Simulation summary

| compound | symmetry | case | theory | result | measured |
|---|---|---|---|---|---|
| rock-salt NbC | - | - | GGA-PBE | density 7.736 g/cm³; mean distance to the nearest neighbour 2.241 Å; lattice constant a 4.483 Å; mean distance from the C site to its 6 nearest neighbours 2.241 Å | density = 7.78 g/cm³ (theoretical density), a = 4.47 Å (fcc, 298 K) |
| FeNiZnPb | P4mm, No. 99 | - | PET-OMat-S (machine-learned potential) | formation energy 0.28 eV/atom | - |
| GeS | - | sheet | GGA-PBE | electron affinity 3.29 eV | - |
| GeSiO4 | Cmmm | +1% uniaxial strain along [010] | GGA-PBEsol | theoretical smallest direct gap 2.579 eV | - |
| wurtzite InP | P63mc | - | SevenNet-l3i5 (machine-learned potential) | volume 26.5 Å³/atom | InP (F-43m): volume = 25.27 Å³/atom (diffraction) |
| hexagonal diamond Si | P6₃/mmc, No. 194 | under uniaxial strain of -0.5% in the [11̄00] direction | modified Tersoff (force field) | volume 20.0 Å³/atom | unstrained Si (Fd-3m): volume = 20.02 Å³/atom (diffraction) |
| SiC | R-3m | +0.8% uniaxial strain along [11-20] | MEAM (force field) | volume 9.9 Å³/atom | unstrained SiC (R3m): volume = 10.36 Å³/atom (diffraction) |
| Ba₃ZrTi₂O₉ | Amm2, No. 38 | - | MACE-MPA-0+D3(BJ) (machine-learned potential) | formation energy -3.35 eV/atom | - |
| Ti₂CuAl₃ | Cm, No. 8 | under biaxial strain of +1.5% in the (010) plane | GGA-PBEsol | density of states within about 0.2 eV of the Fermi level 0.750 states/eV per atom | - |
| Cd3ZnS4 | Pm | -0.5% biaxial strain in the (001) plane | GGA-PBE | hole mass (harmonic mean over directions) 0.334 m_e | - |
| GeSi4C5 | Cm | +4.5% biaxial strain in the (100) plane | GFN1-xTB (tight binding) | density of states within about 0.2 eV of the Fermi level 0.104 states/eV per atom; energy relative to the unstrained cell 18.96 meV/atom; mean in-plane stress, positive in tension 4.854 GPa | - |
| Sr2PdCdO4 | P4/mmm | - | GGA-PBEsol | volume 17.7 Å³/atom | - |